## AgAuIn2 [P4/mmm, #123], pressure: 10 GPa
r2SCAN meta-GGA results
remark: without LO-TO splitting
top optical phonon: 210 cm-1

## Cd3PClI2 [Pm, #6]
DFT (PBEsol) results
remark: without LO-TO splitting
top optical phonon: 348 cm-1

## AlSb, +1.5% equibiaxial strain in (110)
r2SCAN meta-GGA results
remark: without LO-TO splitting
top optical phonon: 309 cm-1
experimental value: unstrained AlSb (F-43m): highest zone-centre phonon = 319 cm⁻¹ (infrared reststrahlen reflectivity)

## KLiCu2Br4 [I222, #23], uniaxially strained by +1% along [010]
DFT (PBEsol) results
remark: without LO-TO splitting
top optical phonon: 305 cm-1

## Ca4N2BrI [R-3m, #166]
PET-MAD-S 1.6 (machine-learned potential) results
remark: without LO-TO splitting
top optical phonon: 493 cm-1

## LiPd2Sn [Fm-3m, #225]
BEEF-vdW results
remark: doubtful: the pseudopotential, basis or grid may have caused an error; without LO-TO splitting
top optical phonon: 390 cm-1

## Zn3Se2Te [Imm2, #44], +3% equibiaxial strain in (001)
DFT (PBEsol) results
remark: without LO-TO splitting
top optical phonon: 209 cm-1

## tetragonal SrTiO3 [I4/mcm], +3.6% shear strain between [110] and [001]
r2SCAN meta-GGA results
remark: without LO-TO splitting
top optical phonon: 832 cm-1
experimental value: unstrained SrTiO3 (cubic perovskite, Pm-3m): highest zone-centre phonon = 546 cm⁻¹ (earlier experimental reports)